When D022 niobium trialuminide is calculated with PBE, the electronic density of states near the Fermi level (within about 0.2 eV) is 0.136 states/eV per atom, the polarization-averaged intraband plasma energy is 1.630 eV, the directionally averaged resistivity–mean free path product is 68.73 10⁻¹⁶ Ω m² and the ab-plane ρ × λ is 78.43 10⁻¹⁶ Ω m².
When C2Ge7Sn3 in #8 is calculated with optB86b-vdW, the average volume per atom is 22 Å³/atom.
When vanadium niobium carbide (VNbC) in #156 is calculated with PBEsol, the crystal density is 7.036 g/cc, the mean nearest-neighbour (NN) spacing is 2.080 Å, the a-axis length is 3.002 Å, the c-axis length is 4.715 Å and the mean bond length between the V site and its 3 nearest neighbours is 2.038 Å.
We ran rev-vdW-DF2 on SeSn2Te in #38 (+3% biaxial (001) strain at constant perpendicular cell length) and found that its mean nearest-neighbour (NN) spacing is 2.821 Å, its smallest first-neighbour distance of tellurium is 2.930 Å and its longest Te–X distance (X = first-shell neighbor) is 3.220 Å.
We ran HSEsol on rutile (titanium dioxide) (-3% biaxial (001) strain at constant perpendicular cell length) and found that its calculated energy band gap is 3.4 eV. When unstrained TiO2 (rutile, P42/mnm) is measured, the band gap is 3.0 eV (bulk).
When hafnium niobium nitride (HfNb3N4) in #25 is calculated with PET-OMat-S (machine-learned potential), the average volume per atom is 11 Å³/atom.
When a two-dimensional (2D) nanosheet of In2SSe is calculated with PBE (remark: without LO-TO splitting), the maximum zone-center phonon frequency (no LO-TO splitting) is 260 1/cm.
We ran r2SCAN on Hf2V intermetallic in #164 (-1% biaxial strain parallel to (0001)) and found that its calculated energy band gap is 0.0 eV.
We ran PBE on O6Pb2SbSc in #123 (at 4 gigapascals) and found that its a-axis length is 5.733 Å, its c-axis length is 4.083 Å, its crystal density is 8.378 g/cc and its mean nearest-neighbour (NN) spacing is 2.164 Å.
We ran PBE on Mn3RhN in Pm-3m (remark: doubtful: a missing or small moment may come from starting with too little spin, or none) and found that its average volume per atom is 11 Å³/atom.
When molybdenum tungsten sulfide (MoW2S9) in #65 (at 1 gigapascals) is calculated with PBE, the average volume per atom is 28 Å³/atom.
We ran PBEsol on Ru3Ni intermetallic in #71 (at 3 gigapascals) and found that its a-axis length is 2.742 Å, its unit-cell edge length b is 4.230 Å, its c-axis length is 8.749 Å, its crystal density is 11.84 g/cc, its mean nearest-neighbour (NN) spacing is 2.430 Å and its smallest first-neighbour distance of nickel is 2.400 Å.
When MgCuPBr in Pmm2 is calculated with PBEsol, the formation enthalpy is -0.4 eV/atom.
When hafnium silicate in #65 is calculated with SevenNet-l3i5 (machine-learned potential), the average volume per atom is 10 Å³/atom. In the lab, HfSiO4 (I41/amd) shows a volume of 10.73 Å³/atom (diffraction).
We ran MACE-MPA-0 (machine-learned potential) on lithium platinum osmium oxide (Li2PtOsO6) in #148 and found that its lowest optical phonon frequency at Γ (imaginary shown as negative) is 137.3 1/cm.
When cesium silver yttrium chloride (Cs2AgYCl6) in #225 (uniaxial strain ∥ [001]: +4.5%, transverse dimensions constant) is calculated with PBEsol, the m_e* is 0.38 m0.
When tantalum niobium carbide (Ta3NbC2) in #11 is calculated with r2SCAN, the electronic density of states near the Fermi level (within about 0.4 eV) is 0.275 states/eV per atom and the total energy with respect to the P2/m-ordered phase is -0.153 meV/atom.
We ran vdW-DF-cx on AgCuAu2Sn2 intermetallic in #71 (remark: doubtful: it relaxed to a cell whose proportions differ from the given one's by over 8%) and found that its calculated energy band gap is 0.0 eV.
We ran r2SCAN on barium strontium manganese oxide (Ba5SrMn6O18) in #187 and found that its largest local spin magnetic moment μ_spin is 2.780 Bohr magnetons.
When potassium tantalum niobium oxide (K3Ta2NbO9) in #123 (+1% biaxial strain parallel to (110)) is calculated with PBEsol, the energy relative to the unstrained structure is 2.944 meV/atom and the direction-averaged in-plane stress σ_ip (positive for tension) is 3.823 GPa.
We ran PBEsol on CsCl-type lithium auride in #221 (remark: doubtful) and found that its a-axis length is 3.056 Å and its mean nearest-neighbour (NN) spacing is 2.647 Å.
We ran MACE-MPA-0 (machine-learned potential) on MgHgSeTe in R3m (remark: without LO-TO splitting) and found that its maximum zone-center phonon frequency (no LO-TO splitting) is 223 1/cm.
We ran PBE on Mg5S4Se in #139 and found that its average volume per atom is 19 Å³/atom.
We ran Stillinger-Weber (force field) on Zn2HgS3 in P3m1 and found that its average volume per atom is 21 Å³/atom.